DFT results

| Crystal | Symmetry | System | experiment | Theory | Result |
|---|---|---|---|---|---|
| Ce2PH4 | R-3m | - | - | r²SCAN+D4 | ΔHf -0.90 eV per atom |
| AlNi2Ge3 | C2221 | - | - | r2SCAN meta-GGA | ΔHf -0.26 eV per atom |
| AlScCO | P63mc | - | - | Boltzmann equation in r²SCAN | ratio of coherence conductivity κc to total lattice thermal conductivity κL at room temperature (BTE with the r2SCAN functional) 0.60 %; ratio of κL in the most conductive direction to that in the least conductive at room temperature (Boltzmann transport, r²SCAN) 1.17; lattice thermal conductivity along the least conductive direction at room temperature (BTE, r2SCAN) 23.79 W/(m K); average phonon broadening relative to mode frequency at room temperature from the BTE with the r2SCAN functional 0.93 %; average lattice thermal conductivity at room temperature from the Boltzmann transport equation with r2SCAN 26.41 W/(m K); mean phonon thermal conductivity κph at room temperature and 20 nm grain size calculated with the r2SCAN functional 8.65 W/(m K) |
| FeB-type ZrSi | - | - | - | r²SCAN, from the Fermi surface | directionally averaged Drude plasma energy 2.85 eV |
| Ca2Ni6As5 | I4/mmm | - | - | r2SCAN meta-GGA | average volume per atom 15.5 Å³ per atom |
| Sn4RhBa | Pmma | - | - | r2SCAN meta-GGA | net spin moment 0.00 Bohr magnetons per atom |
| ScSiH | Cmcm | (130) slab | - | r2SCAN meta-GGA | E_vac − EF 4.13 eV |
| Ti2CeO6 | C2/c | - | volume = 12.28 Å³/atom (diffraction) | r²SCAN+rVV10 | average volume per atom 11.6 Å³ per atom |
| γ-TaON | - | - | optical gap = 2.15 eV (roughly, at an unstated temperature) | TASK | computed energy gap 3.10 eV |
| ZrO2 | P42/nmc | temperature: 300 | thermal conductivity = 2.5 W/(m K) (tetragonal, ceramic, 293 K, Y2O3-stabilised (Y-TZP)) | Boltzmann equation in r²SCAN | average lattice thermal conductivity at room temperature from the Boltzmann transport equation with r2SCAN 5.44 W/(m K); lattice thermal conductivity along the least conductive direction at room temperature (BTE, r2SCAN) 4.28 W/(m K); ratio of κL in the most conductive direction to that in the least conductive at room temperature (Boltzmann transport, r²SCAN) 1.41; mean relative phonon linewidth at room temperature (r2SCAN) 5.1 %; ratio of coherence conductivity κc to total lattice thermal conductivity κL at room temperature (BTE with the r2SCAN functional) 8.77 % |
| PtLi2 | P6/mmm | (11-20) slab | - | r2SCAN meta-GGA | E_vac − EF 3.08 eV |
| Bi2MgCaBa | Cmc21 | temperature: 300 | - | HSE06 hybrid DFT | BTE-predicted c-direction phonon thermal conductivity κph at room temperature in HSE06 1.15 W/(m K) |
| ZnK2O2 | Ibam | - | - | AMSET without the carriers' screening of phonons (r²SCAN's bands fitted to HSE06's, with spin-orbit coupling) | electron mobility at 600 K (AMSET) 9 cm2/V·s; AMSET power factor at 600 K and optimal electron doping 1.3 μW/(cm K²); Seebeck coefficient calculated with AMSET at 600 K and an electron concentration of 10¹⁹ cm⁻³ -254 μV/K; maximum n-type thermoelectric figure of merit at 600 K for an assumed κL 0.07; μe (AMSET, 600 K, second-best axis) 9 cm2/V·s; intrinsic electron–polar-phonon scattering rate at 600 K 465.7 per ps |
| PaCsO3 | Pm-3m | (100) slab | - | r2SCAN meta-GGA | surface energy 0.69 J/m^2 |
| Mo3V3Si2 | R32 | - | - | a learned potential, harmonic, on a structure that the potential relaxed and DFT didn't | lowest Γ-point optical phonon frequency from a machine-learned potential (negative if imaginary) 189 cm-1; maximum phonon frequency at Γ from a machine-learned interatomic potential (no NAC) 354 cm-1; minimum phonon frequency over cell-doubling q-points with a machine-learned interatomic potential (negative values denote imaginary frequencies) 128 cm-1; largest imaginary phonon frequency from a machine-learning potential (given as negative, 0 if none) 0 cm-1; maximum phonon frequency (machine-learning potential) 371 cm-1; first moment of the normalised phonon DOS from a machine-learned potential 252 cm-1 |
| Cu2SiTe3 | Cc | - | - | r2SCAN meta-GGA | net spin moment 0.00 Bohr magnetons per atom |
| Bi4O7 | P-1 | - | band gap = 1.89 eV (optical gap quoted from earlier work) | HSE06 hybrid DFT | computed min. direct gap 2.54 eV; bandgap calculated with spin–orbit coupling (SOC) 2.34 eV; crystal density 9.12 g/cm3; energy above the convex hull of competing phases 4 meV/atom |
| Cu5As | Cmmm | - | - | r2SCAN meta-GGA | average volume per atom 12.3 Å³ per atom |
| ZnCu2Ni | P4/mmm | - | - | PBEsol, Reuss's bound at 300 K | PBEsol-calculated K_Reuss at room temperature 160.6 GPa |
| Ga2ZnPt2 | P-3m1 | - | - | G₀W₀@r²SCAN | G0W0 electron lifetime at 2 eV 16.8 fs; electron inelastic mean free path λ at 2 eV in the G0W0 approximation 13.7 nm; electron inelastic mean free path λ at 5 eV in the G0W0 approximation 3.3 nm; G0W0 hole lifetime at 2 eV 11.2 fs; hot-hole inelastic mean free path λh at 2 eV from one-shot GW 4.2 nm |
| ZnAg2GeTe4 | I-4 | - | - | phonons at Γ and the response to a field (r²SCAN) | ε_static as supplied to AMSET 13.9; effective polar phonon energy 19 meV |
| V3CAs | Cmcm | - | - | DFT (PBEsol) | crystal density 6.79 g/cm3; energy above the convex hull of competing phases -3 meV/atom; density of states at the Fermi energy 0.76 per eV per atom |
| PdTeBr2 | P-1 | - | - | AMSET (on HSE06's bands) | electron mobility (μe) in the PD 40.3 cm2/V·s; mobility μp of holes in the photodiode material 13.5 cm2/V·s |
| high-pressure clinoenstatite (MgSiO3) | C2/c | - | - | DD-r²SCANH | bandgap difference (lowest direct − fundamental, DD-r2SCANH) 0.14 eV |